Simulation summary

* Co$_3$Ge$_2$S$_2$ (space group R-3m), +6.75% [0001]/[1-100] shear strain: DFT (LDA) density of states within about 0.2 eV of the Fermi energy 0.632 states/eV per atom, degree of spin polarisation around E$_F$ 11.77 %, largest local magnetic moment (spin contribution) 0.138 μ_B, elastic strain energy 14.78 meV/atom, τ 5.372 GPa
* CdI2-type titanium ditelluride, uniaxial strain ∥ [11-20]: +1%, transverse dimensions constant: rVV10 density of states within about 0.2 eV of the Fermi energy 0.524 states/eV per atom, average electron speed at the Fermi level 3.634 10⁵ m/s, elastic strain energy 0.673 meV/atom, σ (uniaxial, tension positive) 0.749 GPa
* Nb$_2$Pt$_3$RuSi$_4$ (space group P-4m2), under 15 GPa: DFT (LDA) density of states within about 0.2 eV of the Fermi energy 0.501 states/eV per atom
* Co$_4$Ir$_3$ (space group R3m), uniaxial strain ε = +1% along [1-100]: HSEsol density of states within about 0.2 eV of the Fermi energy 0.415 states/eV per atom, degree of spin polarisation around E$_F$ -7.02 %, largest local magnetic moment (spin contribution) 2.198 μ_B
* ordered In$_{0.75}$Al$_{0.25}$Sb (space group P2/m): PBEsol+SOC density of states within about 0.2 eV of the Fermi energy 0.544 states/eV per atom
* FeSiO$_3$ (ferrous metasilicate) (space group Pmma): vdW-DF-C09 density of states within about 0.2 eV of the Fermi energy 0.445 states/eV per atom, degree of spin polarisation around E$_F$ -95.33 %, largest local magnetic moment (spin contribution) 3.591 μ_B
* Co$_2$NiPd$_3$ (space group P3m1): TPSS density of states within about 0.2 eV of the Fermi energy 1.139 states/eV per atom, degree of spin polarisation around E$_F$ -71.76 %, largest local magnetic moment (spin contribution) 2.053 μ_B
* ZrSnSSe3 (space group Cm), +0.8% biaxial strain in the (100) plane: r²SCAN+D3(BJ) density of states within about 0.2 eV of the Fermi energy 0.145 states/eV per atom, elastic strain energy 1.211 meV/atom, average in-plane stress (tensile positive) 0.923 GPa
* Mo$_3$Ta$_5$ (space group P4/mmm): DFT-r2SCAN density of states within about 0.2 eV of the Fermi energy 0.910 states/eV per atom
* MoCrPt6 (space group P4/mmm): DFT (LDA) density of states within about 0.2 eV of the Fermi energy 0.957 states/eV per atom, degree of spin polarisation around E$_F$ 42.60 %, largest local magnetic moment (spin contribution) 2.862 μ_B, MAE (positive for easy axis) 0.138 meV/atom, MAE density (easy axis if positive) 1.495 MJ/m³, local orbital moment on the most magnetic species 0.099 μ_B
* LaSi$_2$SrZn$_2$ (space group P-3m1), +2.25% biaxial strain parallel to (0001): DFT-HSE06 density of states within about 0.2 eV of the Fermi energy 0.316 states/eV per atom
* Al$_6$Ta (space group C2/m): PBEsol+SOC density of states within about 0.2 eV of the Fermi energy 0.469 states/eV per atom
* TiNbO4 (space group I-4m2): DFT-PBEsol density of states within about 0.2 eV of the Fermi energy 0.633 states/eV per atom, degree of spin polarisation around E$_F$ 51.88 %, largest local magnetic moment (spin contribution) 0.391 μ_B
* USi$_3$ (uranium trisilicide) (space group Pm-3m), +1.5% biaxial strain parallel to (001): r²SCAN+rVV10 density of states within about 0.2 eV of the Fermi energy 0.691 states/eV per atom, average electron speed at the Fermi level 4.502 10⁵ m/s, elastic strain energy 5.968 meV/atom, average in-plane stress (tensile positive) 3.888 GPa
* CoNi2Se4 (space group C2/m), +0.5% biaxial strain in the (010) plane: DFT-r2SCAN density of states within about 0.2 eV of the Fermi energy 0.580 states/eV per atom, elastic strain energy 0.299 meV/atom, average in-plane stress (tensile positive) 0.696 GPa
* ordered GaSbSe$_{1.5}$Te$_{1.5}$ (space group Imm2): OFR2 density of states within about 0.2 eV of the Fermi energy 0.442 states/eV per atom
* LaZnIn (space group P63mc): rMS-RPBEl density of states within about 0.2 eV of the Fermi energy 0.155 states/eV per atom
* Lu$_4$SnTe$_4$ (space group C2/m): DFT-PBEsol density of states within about 0.2 eV of the Fermi energy 0.160 states/eV per atom
* CsCl-type nickel monoaluminide: DFT-r2SCAN density of states within about 0.2 eV of the Fermi energy 0.404 states/eV per atom, average electron speed at the Fermi level 7.497 10⁵ m/s, G$_{VRH}$ 84.03 GPa, Hill-averaged Young's modulus 218.8 GPa, elastic tensor component C$_{11}$ 239.1 GPa, elastic tensor component C$_{12}$ 156.8 GPa; vs observed: shear modulus = 71.5 GPa (polycrystal, 295 K), Young's modulus = 188 GPa (polycrystal, 298 K), C11 = 204.6 GPa (single crystal), C12 = 143 GPa (B2, single crystal, 298 K)
* CoCuTi (space group I4mm), under 5 GPa: DFT-PBEsol density of states within about 0.2 eV of the Fermi energy 0.763 states/eV per atom, average electron speed at the Fermi level 2.102 10⁵ m/s, degree of spin polarisation around E$_F$ -6.12 %, largest local magnetic moment (spin contribution) 0.368 μ_B
* PtPdGeSi (space group P4mm): DFT-PBEsol density of states within about 0.2 eV of the Fermi energy 0.175 states/eV per atom, average electron speed at the Fermi level 8.010 10⁵ m/s, G$_{VRH}$ 61.68 GPa, Hill-averaged Young's modulus 164.9 GPa, elastic tensor component C$_{11}$ 189.5 GPa, elastic tensor component C$_{12}$ 151.6 GPa
* N$_3$Ti$_4$ (space group I4/mmm), under 2.5 GPa: DFT-r2SCAN density of states within about 0.2 eV of the Fermi energy 0.524 states/eV per atom
* AgCu5 (space group P-62m): MS2 density of states within about 0.2 eV of the Fermi energy 0.311 states/eV per atom
* Hf3Ge2 (space group P4/mbm), -2.4% biaxial strain in the (001) plane: DFT-r2SCAN density of states within about 0.2 eV of the Fermi energy 0.580 states/eV per atom, elastic strain energy 20.40 meV/atom, average in-plane stress (tensile positive) -7.518 GPa
* SbNiF6 (space group R-3): DFT-r2SCAN density of states within about 0.2 eV of the Fermi energy 0.198 states/eV per atom, degree of spin polarisation around E$_F$ -74.94 %, largest local magnetic moment (spin contribution) 1.645 μ_B
* Co$_3$NiRu$_3$ (space group I4mm): DFT-PBEsol density of states within about 0.2 eV of the Fermi energy 1.363 states/eV per atom, degree of spin polarisation around E$_F$ -18.71 %, largest local magnetic moment (spin contribution) 1.204 μ_B
* ReB$_3$ (rhenium triboride) (space group R-3m), -3% biaxial strain parallel to (0001): DFT-PBEsol density of states within about 0.2 eV of the Fermi energy 0.271 states/eV per atom, elastic strain energy 28.72 meV/atom, average in-plane stress (tensile positive) -17.85 GPa
* Ba$_2$GeO$_6$Ta (space group P4/mmm): DFT-PBEsol density of states within about 0.2 eV of the Fermi energy 0.076 states/eV per atom, G$_{VRH}$ 90.84 GPa, Hill-averaged Young's modulus 222.5 GPa, elastic tensor component C$_{11}$ 315.8 GPa, elastic tensor component C$_{12}$ 91.57 GPa, elastic tensor component C$_{13}$ 71.89 GPa
* AlCuMoNi (space group P4mm), -1% biaxial strain parallel to (100): DFT-PBEsol density of states within about 0.2 eV of the Fermi energy 0.503 states/eV per atom, average electron speed at the Fermi level 4.719 10⁵ m/s, elastic strain energy 2.325 meV/atom, average in-plane stress (tensile positive) -2.756 GPa
* ordered ZnGa$_{0.5}$In$_{0.5}$ (space group Pmma), using the Zn$_2$GaAl cell parameters: DFT-r2SCAN density of states within about 0.2 eV of the Fermi energy 0.271 states/eV per atom
* Ge$_2$HfNb$_3$Si$_2$ (space group Pm), +1.2% [001]/[010] shear strain: LAK density of states within about 0.2 eV of the Fermi energy 0.503 states/eV per atom
* NiRh$_5$ (space group Cmmm): AM05 density of states within about 0.2 eV of the Fermi energy 1.735 states/eV per atom